Computed values

We ran PBE on AuCl$_{3}$Rb (I4/mmm, no. 139) and found that its formation energy is -1.1 eV/atom.
When SrMn2Si2 (I4/mmm) is calculated with r²SCAN, the computed band gap is 0.0 eV.
When Cl$_{5}$K$_{2}$Pd (P4/mmm, no. 123) is calculated with HSEsol, the density is 2.66 g/cm³.
We ran r²SCAN on YCoC2 (Cc) and found that its formation energy is -0.4 eV/atom.
In the lab, PtCOCl2 (P42/m) shows a volume of 22.04 Å³/atom (diffraction). When PtCOCl2 (I-4m2) is calculated with r²SCAN+D4, the volume is 24 Å³/atom.
We ran r²SCAN on AgMg$_{5}$ (Pmmn, no. 59) and found that its density is 3.08 g/cm³, its energy above competing phases is 30 meV/atom, its cohesive energy is 1.97 eV/atom and its states at Fermi level is 0.28 per eV per atom.
We ran r²SCAN+U, by a search for non-collinear orders on F$_{3}$LiMn (R3m, no. 160) and found that its net moment with spins free to turn is 0.00 μB per formula unit.
We ran r²SCAN+rVV10 on U2PN (C2/m) and found that its formation energy is -1.3 eV/atom.
When BaAc2P2 (P4/nmm) is calculated with PBE, the volume is 38 Å³/atom.
We ran r²SCAN+rVV10 on Y(OH)F$_{2}$·H$_{2}$O (C2/m, no. 12) and found that its computed least direct gap is 6.39 eV.
When As$_{2}$BaIr$_{2}$ (I4/mmm, no. 139) is calculated with PBE, the volume is 22 Å³/atom.
When Ba$_{3}$S$_{5}$Zn$_{2}$ (P2$_{1}$/m, no. 11) is calculated with HSE06, the computed band gap is 2.9 eV.
In the lab, Cs2HgO2 (I4/mmm) shows a volume of 27.46 Å³/atom (diffraction). When Cs2HgO2 (I4/mmm) is calculated with r²SCAN, the volume is 28 Å³/atom.
As measured, AgMnO4 (monoclinic, P21/c) has a density of 4.49 g/cm³. We ran r²SCAN+rVV10 on AgMnO$_{4}$ (silver permanganate) (I$\bar{4}$2m, no. 121) and found that its density is 4.81 g/cm³, its energy above competing phases is 135 meV/atom and its cohesive energy is 3.98 eV/atom.
When PtF$_{4}$ (platinum tetrafluoride) (Cmce, no. 64) is calculated with r²SCAN+rVV10, the magnetic moment is 0.0 μB/atom.
We ran r²SCAN+rVV10 on Cu$_{2}$O$_{3}$Tl$_{2}$ (C2/m, no. 12) and found that its density is 8.41 g/cm³, its energy above competing phases is 62 meV/atom, its cohesive energy is 3.76 eV/atom and its states at Fermi level is 0.20 per eV per atom.
We ran r²SCAN+U on K$_{2}$Ni$_{2}$O$_{9}$Te$_{3}$ (R3m, no. 160) and found that its formation energy is -1.4 eV/atom.
We ran r²SCAN on ZrMo3 (Pm-3n) and found that its formation energy is 0.3 eV/atom.
We ran r²SCAN+U on CaF$_{6}$Mo (P4$_{2}$/nnm, no. 134) and found that its density is 2.86 g/cm³ and its energy above competing phases is -33 meV/atom.
We ran HSE06 on B$_{3}$C$_{2}$Na$_{5}$O$_{10}$ (P$\bar{1}$, no. 2) and found that its computed band gap is 5.5 eV.
When Fe4BeP (P-3m1) is calculated with r²SCAN, the largest atomic moment is 2.51 μB and the magnetisation is 1.52 T.
We ran rev-vdW-DF2 on matlockite-type barium fluoroiodide (P4/nmm, no. 129) and found that its magnetic moment is 0.0 μB/atom.
We ran r²SCAN on AuO$_{2}$Sc (P6$_{3}$/mmc, no. 194) and found that its formation energy is -2.4 eV/atom.
When Cs$_{2}$CuO$_{3}$ (Cmcm, no. 63) is calculated with r²SCAN+rVV10, the computed least direct gap is 0.70 eV.
When Ag$_{2}$HfMnSe$_{4}$ (I$\bar{4}$2m, no. 121) is calculated with PBE, the largest atomic moment is 4.13 μB, the magnetisation is 0.00 T and the lead of parallel spins over the best other order is -12 meV per magnetic atom.
When FeI$_{6}$Nb (P1, no. 1) is calculated with r²SCAN+U+rVV10, the formation energy is -0.5 eV/atom.
We ran PBE on TiNb (Cmmm) and found that its volume is 18 Å³/atom.
We ran r²SCAN on In$_{7}$Ni$_{3}$ (Im$\bar{3}$m, no. 229) and found that its density is 8.39 g/cm³, its energy above competing phases is -16 meV/atom, its cohesive energy is 3.26 eV/atom and its states at Fermi level is 0.21 per eV per atom.
When Ta3Os3Be2Si (P-62m) is calculated with r²SCAN, the formation energy is -0.6 eV/atom.
We ran r²SCAN on As$_{4}$Au$_{2}$Sr$_{3}$Zn$_{2}$ (P$\bar{3}$m1, no. 164) and found that its formation energy is -0.9 eV/atom.
When Rh3ErB2 (P6/mmm, hexagonal) is calculated with PBE, the formation energy is -0.7 eV/atom.
When Hf$_{5}$Se$_{10}$Sn$_{2}$Te$_{2}$ (Pm, no. 6) (no spin) is calculated with r²SCAN+rVV10, the formation energy is -1.2 eV/atom.